Simulation summary

Q: What does r²SCAN+rVV10 with HSE06 band edges give for a film of hexagonal YCuO2(10-10) on tetragonal AgAlS2(103)?
A: The VBO (YCuO2 − AgAlS2) is -0.390 eV and the CBO (YCuO2 − AgAlS2) is 0.346 eV.

Q: What does r2SCAN give for Ni4Be2Zn (I4mm)?
A: The G is 98 GPa and the modulus of elasticity in tension is 251 GPa.

Q: What does r²SCAN+rVV10 with HSE06 band edges give for a fcc Au(110) contact on cubic BAs(110) (remark: this method failed a lab check: a barrier's change between two metals on one substrate)?
A: The n-type Schottky barrier is 1.37 eV and the p-type Schottky barrier is 0.380 eV.

Task: estimate the r²SCAN+rVV10 with HSE06 band edges result for a hexagonal NiSb(10-10) contact on scheelite CaWO4(001) (remark: this method failed a lab check: a barrier's change between two metals on one substrate).
Answer: n-type Schottky barrier 1.87 eV and p-type Schottky barrier 3.71 eV

Q: What does r²SCAN+rVV10 with HSE06 band edges give for a film of zinc-blende ZnTe(110) on orthorhombic GeSe(001)?
A: The VBO (ZnTe − GeSe) is -0.441 eV and the CBO (ZnTe − GeSe) is 0.261 eV.

Task: estimate the a dielectric-dependent hybrid+SOC result for the NaSb0.5Ta0.5O3–PbTiO3 heterointerface (substrate: GdScO3(001)).
Answer: VBO (NaSb0.5Ta0.5O3 − PbTiO3) -1.57 eV, computed bandgap of NaSb0.5Ta0.5O3 4.88 eV and computed bandgap of PbTiO3 2.42 eV

Task: estimate the r2SCAN result for KY3ThCoNi2C9 (Pmn21).
Answer: ΔHf -0.30 eV atom⁻¹

Task: estimate the r²SCAN+rVV10 with HSE06 band edges result for a trigonal TiTe2(0001) contact on rhombohedral YOF(0001) (remark: this method failed a lab check: a barrier's change between two metals on one substrate).
Answer: n-type Schottky barrier 4.35 eV and p-type Schottky barrier 2.31 eV

Task: estimate the r²SCAN+rVV10 result for orthorhombic BaZnF4(010) with a cubic AgBr(110) overlayer.
Answer: work of separation 0.472 J/m^2, closest atomic contact across the interface 2.46 Å and interface dipole potential 1.20 eV

Task: estimate the r²SCAN+rVV10 result for Fm-3m Ca(111) on R-3c Ti2O3(0001).
Answer: work of separation 2.28 J/m^2, closest atomic contact across the interface 2.20 Å and work function difference (Ca minus Ti2O3) -0.736 eV

Task: estimate the r²SCAN+rVV10 with HSE06 band edges result for an orthorhombic FeAl6(001) contact on orthorhombic ZnSiN2(100) (remark: this method failed a lab check: a barrier's change between two metals on one substrate).
Answer: n-type Schottky barrier 2.30 eV and p-type Schottky barrier 2.58 eV

Task: estimate the r²SCAN+rVV10 result for monoclinic ZrO2(110) with a rock-salt NaH(100) overlayer, lattice match 2.
Answer: work of separation 0.963 J/m^2, closest atomic contact across the interface 2.03 Å and interface dipole potential -1.05 eV

Task: estimate the r2SCAN result for the InAs(100)/PtSi interface.
Answer: interfacial energy per unit area (γ_int) 0.669 J/m^2

Q: What does r2SCAN give for Y2Ti2Cu2O (I4/mmm)?
A: The K0 is 110 GPa.

Q: What does HSE06+SOC give for the Ga0.875Al0.125N–Ga0.3125Al0.6875N heterointerface (substrate: GaN(10−10)) (remark: this method failed a lab check: barrier for holes)?
A: The VBO (Ga0.875Al0.125N − Ga0.3125Al0.6875N) is 0.289 eV.

Task: estimate the r²SCAN+rVV10 result for cubic BeS(110) with a tetragonal TiH2(101) overlayer.
Answer: closest atomic contact across the interface 1.52 Å and interface dipole potential -0.220 eV

Q: What does r²SCAN+rVV10 with HSE06 band edges give for a film of cubic InP(110) on cubic BaZrO3(110)?
A: The VBO (InP − BaZrO3) is 2.64 eV and the CBO (InP − BaZrO3) is -0.655 eV.

Task: estimate the r2SCAN result for the CdSe(0001)/Ta interface.
Answer: interfacial energy per unit area (γ_int) 0.121 J/m^2

Task: estimate the r2SCAN result for calcium metaplumbate (Pnma).
Answer: atomic volume 13.7 Å^3/atom

Q: What does r²SCAN+rVV10 with HSE06 band edges give for a cubic LaSb(100) contact on tetragonal SnO2(100), lattice match 3 (remark: this method failed a lab check: a barrier's change between two metals on one substrate)?
A: The n-type Schottky barrier is -0.221 eV and the p-type Schottky barrier is 3.07 eV.

Task: estimate the r²SCAN+rVV10 result for tetragonal Rb2HgO2(001) with a cubic NaBr(100) overlayer, lattice match 2.
Answer: work of separation 0.216 J/m^2, closest atomic contact across the interface 2.23 Å and interface dipole potential 1.23 eV

Task: estimate the r²SCAN+rVV10 with HSE06 band edges result for a film of tetragonal NiF2(110) on 4H SiC(10-10).
Answer: VBO (NiF2 − SiC) -1.17 eV and CBO (NiF2 − SiC) 1.68 eV

Q: What does r²SCAN+rVV10 give for tetragonal Nb3Si(100) with a fcc Ag(111) overlayer, lattice match 4?
A: The work of separation is 2.46 J/m^2, the closest atomic contact across the interface is 2.53 Å and the work function difference (Ag minus Nb3Si) is 0.873 eV.

Task: estimate the HSE06+SOC result for the Ga0.375Al0.625N–Ga0.875In0.125N heterointerface (substrate: Ga0.375Al0.625N(0001)) (remark: this method failed a lab check: barrier for holes).
Answer: VBO (Ga0.375Al0.625N − Ga0.875In0.125N) -0.714 eV

Q: What does r²SCAN+rVV10 with HSE06 band edges give for a film of cubic CdSe(110) on wurtzite-derived Mg2PN3(100)?
A: The VBO (CdSe − Mg2PN3) is 0.00509 eV and the CBO (CdSe − Mg2PN3) is -3.75 eV.

Q: What does r²SCAN+rVV10 give for cubic RuS2(100) with a cubic GaAs(100) overlayer?
A: The work of separation is 1.40 J/m^2, the closest atomic contact across the interface is 2.38 Å and the interface dipole potential is -0.273 eV.

Q: What does r²SCAN+rVV10 give for c-BN(110) with a 4H-CdBr2(0001) [4H polytype] overlayer?
A: The work of separation is 0.308 J/m^2, the closest atomic contact across the interface is 3.24 Å and the interface dipole potential is -0.166 eV.

Q: What does r²SCAN+rVV10 with HSE06 band edges give for Pm-3m SrTiO3(100) on Pm-3m LaAlO3(100), fit 2?
A: The VBO (SrTiO3 − LaAlO3) is 0.235 eV and the CBO (SrTiO3 − LaAlO3) is -1.30 eV.
As measured, the interface of SrTiO3 with LaAlO3 has a valence band offset of 0.35 eV (SrTiO3's edge is the higher, LaAlO3 film grown by molecular beam epitaxy on SrTiO3, core-level photoemission).

Q: What does r²SCAN+rVV10 give for cubic MgS(100) with a cubic LuMg(100) overlayer?
A: The closest atomic contact across the interface is 2.61 Å and the interface dipole potential is 0.145 eV.

Task: estimate the r²SCAN+rVV10 result for D03 LaMg3(111) with a cubic TiC(100) overlayer, lattice match 2.
Answer: work of separation 1.99 J/m^2, closest atomic contact across the interface 2.16 Å and work function difference (TiC minus LaMg3) 1.57 eV

Task: estimate the r²SCAN+rVV10 result for tellurium trioxide (P6322).
Answer: atomic volume 10.8 Å^3/atom
Experimentally, TeO3 (R-3c) has a volume of 11.27 Å³/atom (diffraction).

Q: What does r²SCAN+rVV10 with HSE06 band edges give for a film of hexagonal PbI2(0001) [4H polytype] on orthorhombic InS(010)?
A: The VBO (PbI2 − InS) is 0.185 eV and the CBO (PbI2 − InS) is 0.496 eV.